Simulation summary

We ran DFT-PBE on CsTlF3 (Fm-3m, No. 225) (-1.6% biaxial strain in the (110) plane) and found that its calculated band gap E_g is 2.11 eV. We ran DFT (r2SCAN) on Ruddlesden-Popper Sr2SnO4 (I4/mmm) (+1.6% biaxial strain in the (110) plane) and found that its lattice strain Δd/d_0 of the (110) planes is -1.206 %. When orthorhombic NaH2N (+4.5% uniaxial strain along [001]) is calculated with DFT-PBE, the conduction-band effective mass is 0.45 m_0. We ran DFT (r2SCAN) on hexagonal lanthana (+1.6% biaxial strain in the (0001) plane, other dimensions held) and found that its orientationally averaged effective hole mass (harmonic average) is 1.892 m_0, its strain energy is 7.999 meV atom⁻¹ and its mean in-plane stress (negative in compression) is 4.993 GPa. We ran DFT-PBEsol on VNiSi (F-43m, No. 216) and found that its longitudinal wave velocity of the polycrystalline aggregate is 7.112 km s⁻¹, its transverse sound velocity v_t of the polycrystalline aggregate is 3.728 km s⁻¹ and its Debye temperature derived from elastic moduli is 524.4 K. When TaNbN2 (P3m1, No. 156) is calculated with revPBE, the formation energy is -0.84 eV per atom. We ran DFT-PBEsol on Bi3Se4Br (C2/m) (-1.6% uniaxial strain along [010]) and found that its strain energy is 1.459 meV atom⁻¹ and its tension-positive uniaxial stress is -1.032 GPa. We ran DFT-PBEsol on PdNi3Ge4 (Pm, No. 6) and found that its unit cell dimension a is 5.425 angstrom, its lattice parameter b is 3.473 angstrom, its cell length c is 5.872 angstrom, its calculated density is 8.600 g/cm3, its ⟨d_NN⟩ is 2.363 angstrom and its ∠(a, c) of the conventional cell is 90.24 °. We ran PET-OMat-S (machine-learned potential) on Co2HfWO8 (Amm2, No. 38) (remark: not the ground state) and found that its B_0 is 50 GPa. We ran DFT (r2SCAN) on LuGa3 (Pm-3m) and found that its density of states within about 0.2 eV of the Fermi energy is 0.364 states/eV per atom. We ran SevenNet-l3i5 (machine-learned potential) on B2 RuTi and found that its volume is 14.7 A^3/atom. In experiments on it, the volume is 14.47 Å³/atom (diffraction). We ran DFT-PBEsol on VTaSe4 (P-6m2, No. 187) (+1.6% biaxial strain in the (0001) plane, other dimensions held) and found that its density of states within about 0.2 eV of the Fermi energy is 0.629 states/eV per atom, its degree of spin polarisation around E_F is -23.14 % and its highest spin magnetic moment among all atomic sites is 1.151 μ_B. When α-gadolinium is calculated with DFT-PBEsol, the calculated density is 8.337 g/cm3, the ⟨d_NN⟩ is 3.515 angstrom, the unit cell dimension a is 3.562 angstrom, the cell length c is 5.700 angstrom and the average Gd-site bond length (12 nearest neighbors) is 3.538 angstrom. In the lab, Gd (P63/mmc) shows a density of 7.95 g/cm³ (298 K) and a = 3.63 Å (hcp, 298 K). When manganese(II) oxide (MnO) (I-4m2, No. 119) (-1.5% biaxial strain in the (001) plane) is calculated with DFT (LDA), the unit cell dimension a is 3.221 angstrom, the cell length c is 4.329 angstrom, the calculated density is 5.246 g/cm3, the ⟨d_NN⟩ is 1.940 angstrom, the smallest first-neighbour distance of oxygen is 1.940 angstrom and the distance from O to its farthest first-shell neighbor is 1.940 angstrom. In the lab, unstrained MnO (manganosite, cubic, Fm-3m) shows a density of 5.37 g/cm³. When CoNiCu2 (Pmm2) (+1.5% uniaxial strain along [001], other dimensions held) is calculated with DFT-PBE, the density of states within about 0.2 eV of the Fermi energy is 0.998 states/eV per atom, the mean Fermi speed is 2.595 10⁵ m/s, the degree of spin polarisation around E_F is -61.15 %, the highest spin magnetic moment among all atomic sites is 1.681 μ_B, the strain energy is 1.701 meV atom⁻¹ and the tension-positive uniaxial stress is 4.100 GPa. When MoNbSe4 (Cmmm) (on the lattice of MoVSe4) is calculated with vdW-DF, the density of states within about 0.2 eV of the Fermi energy is 0.712 states/eV per atom.